Computed values

[rev-vdW-DF2] monoclinic ReMoS3Se (No. 10), freestanding sheet, 1-layer-thick film (remark: doubtful: it includes the strain energy of another functional's geometry): formation energy = -0.6 eV per atom
[LDA] β-GaS (P63/mmc), Sn substituting for Ga, 1 in 16: calculated widest gap near the Fermi level = 0.990 eV, calculated gap between filled and empty levels = 0.000 eV; vs experimental value: undoped GaS (beta polytype, hexagonal, P63/mmc): band gap 2.53 eV (300 K, photomodulated reflectance)